Task: estimate the DFT (PBEsol) result for tetragonal SrRuO₃ [I4/mcm] (+2.25% (001) biaxial strain, out-of-plane dimension fixed).
Answer: density of states within about 0.2 eV of the Fermi level 0.578 states/eV per atom, spin polarisation near the Fermi level -21.27 %, largest spin moment on one atom 1.133 μB, energy relative to the unstrained cell 14.05 meV/atom and mean in-plane stress, positive in tension 8.288 GPa
In experiments on unstrained SrRuO3 (perovskite, Pnma), the ordered moment is 1.4 μB (for Ru, neutron diffraction).

Q: What does DFT (PBEsol) give for ordered Mg₀.₅Zn₀.₅O [P3m1] (uniaxial strain ∥ [0001]: +3%, transverse dimensions constant)?
A: The mean distance to the nearest neighbour is 1.990 Å, the shortest distance from Mg to its first shell of neighbours is 1.981 Å and the longest distance from Mg to its first shell of neighbours is 2.013 Å.

Q: What does EAM (force field) give for intermetallic W₆PtAg [Pm3̄] (remark: without LO-TO splitting)?
A: The top optical phonon is 278 cm-1.

Task: estimate the DFT (PBEsol) result for a nanosheet of TiSnS₂Se₂.
Answer: energy of formation -0.75 eV/atom

Task: estimate the PET-MAD-S 1.6+D3(BJ) (machine-learned potential) result for ordered GaTe₀.₂₅Se₀.₇₅ [P3m1] (biaxially strained by -2% in the (0001) plane).
Answer: energy relative to the unstrained cell 7.405 meV/atom and mean in-plane stress, positive in tension -2.380 GPa

Task: estimate the PBE+D3(BJ) result for NbMoReWS₈ [Pmm2] (biaxially strained by -2% in the (010) plane).
Answer: calculated band gap 0.00 eV

Q: What does PBE+rVV10L give for TiMoCo4 [F-43m]?
A: The density of states within about 0.2 eV of the Fermi level is 1.753 states/eV per atom.

Task: estimate the DFT (PBE) result for ScGa₂AlS₆ (scandium gallium aluminum sulfide) [Cm] (at 3 GPa).
Answer: calculated smallest direct gap 1.809 eV

Q: What does PET-MAD-S 1.6 (machine-learned potential) give for W4Mo3 [Fmm2] (+2% uniaxial strain along [010], other dimensions held)?
A: The energy relative to the unstrained cell is 7.033 meV/atom and the uniaxial stress, positive in tension is 7.023 GPa.

Task: estimate the WC result for Li₂CuCl₃ (lithium copper chloride) [P3̄m1].
Answer: calculated smallest direct gap 2.731 eV

Task: estimate the r2SCAN meta-GGA result for Sn₇C (tin carbide) [P3m1].
Answer: density 5.756 g/cm³, mean distance to the nearest neighbour 2.607 Å, lattice constant a 4.376 Å, lattice constant c 14.67 Å and mean distance from the Sn site to its first shell of neighbours 2.740 Å

Task: estimate the DFT (PBE) result for BN [F4̄3m] (-1.2% [110] uniaxial strain).
Answer: volume 5.9 Å³/atom
As measured, unstrained BN (F-43m) has a volume of 5.91 Å³/atom (diffraction).

Q: What does PET-OMat-S (machine-learned potential) give for spinel Co₂SiO₄ (biaxially strained by +0.8% in the (110) plane)?
A: The volume is 9.9 Å³/atom.
When unstrained Co2SiO4 (Pnma) is measured, the volume is 10.54 Å³/atom (diffraction).

Task: estimate the GLLB-SC result for BaCa₂Sb₂ (barium calcium antimonide) [P3̄m1].
Answer: hole mass (harmonic mean over directions) 0.563 m_e

Q: What does PET-MAD-S 1.6 (machine-learned potential) give for t-Te (remark: without LO-TO splitting)?
A: The top optical phonon is 138 cm-1.
When Te (P3121) is measured, the highest zone-centre phonon is 141.1 cm⁻¹ (hexagonal (trigonal) tellurium, Raman).

Task: estimate the PBE+D3(BJ) result for a nanosheet of PtSeTe (under an in-plane biaxial strain of -0.5%).
Answer: density of states within about 0.2 eV of the Fermi level 0.307 states/eV per atom, energy relative to the unstrained cell 0.591 meV/atom and mean in-plane stress, positive in tension -1.285 N/m

Q: What does PET-OMat-S (machine-learned potential) give for Ta₂O₅ (tantalum oxide) [Pmmn] (biaxially strained by +0.75% in the (001) plane)?
A: The volume is 14.3 Å³/atom.
Measurements on unstrained Ta2O5 (Pmmm) find a volume of 12.73 Å³/atom (diffraction).

Task: estimate the PET-OMat-S (machine-learned potential) result for Lu2RuFeSi2 [P-4m2].
Answer: energy of formation -0.71 eV/atom

Q: What does DFT (PBEsol) give for Al₄PAs₂Sb [Pm] (biaxially strained by -0.75% in the (010) plane)?
A: The volume is 23.5 Å³/atom.

Q: What does PBE+D3 give for 1T-SnSe₂ ([11̄00], [112̄0] shear strain component = +1.5%) (remark: without LO-TO splitting)?
A: The top optical phonon is 238 cm-1.

Task: estimate the EAM (force field) result for intermetallic Pt₂CuAl₆ [I4/mmm] (biaxially strained by -0.75% in the (001) plane).
Answer: energy relative to the unstrained cell 0.361 meV/atom and mean in-plane stress, positive in tension -0.408 GPa

Q: What does GW (G0W0 from PBE) give for AlBN₂ [R3m] (+2% (0001) biaxial strain, out-of-plane dimension fixed)?
A: The calculated smallest direct gap is 5.511 eV.

Q: What does DFT (PBEsol) give for Mo₅B₂Si T2 phase (at 15 GPa)?
A: The change in volume is -4.607 %.

Task: estimate the rev-vdW-DF2 result for W3MoTe8 [Imm2] (remark: doubtful).
Answer: hole mass (harmonic mean over directions) 0.520 m_e

Q: What does r2SCAN+D3(BJ) give for GaSe (gallium selenide) [F4̄3m]?
A: The volume is 27.9 Å³/atom.
In the lab, GaSe (P63/mmc) shows a volume of 24.24 Å³/atom (diffraction).

Task: estimate the DFT-LDA result for MgIn2H8 [P-3m1].
Answer: energy of formation 0.06 eV/atom

Task: estimate the DFT (PBEsol) result for Hf2NbN3 [I4/mmm] (+1.2% uniaxial strain along [001]).
Answer: volume 11.2 Å³/atom

Task: estimate the DFT (PBEsol) result for MgCd₂ZnTe₄ (magnesium cadmium zinc telluride) [P3m1].
Answer: mean electron mass 0.09 m_e

Q: What does DFT (PBE) give for Ta2Nb2CN3 [P-6m2]?
A: The lattice constant a is 3.099 Å, the lattice constant c is 10.67 Å, the density is 11.26 g/cm³ and the mean distance to the nearest neighbour is 2.211 Å.

Task: estimate the PET-MAD-S 1.6+D3(BJ) (machine-learned potential) result for MgGeN₂ [P3m1].
Answer: volume 11.8 Å³/atom

Q: What does DFT (PBEsol) give for Ta₂NbN₃ (tantalum niobium nitride) [P6̄2c]?
A: The bulk modulus is 319 GPa.

Q: What does r2SCAN meta-GGA give for Mg₂Cd₃ZnTe₆ (magnesium cadmium zinc telluride) [C222] (+0.5% [100] uniaxial strain)?
A: The longest distance from Te to its first shell of neighbours is 2.844 Å and the mean transverse strain is -0.194 %.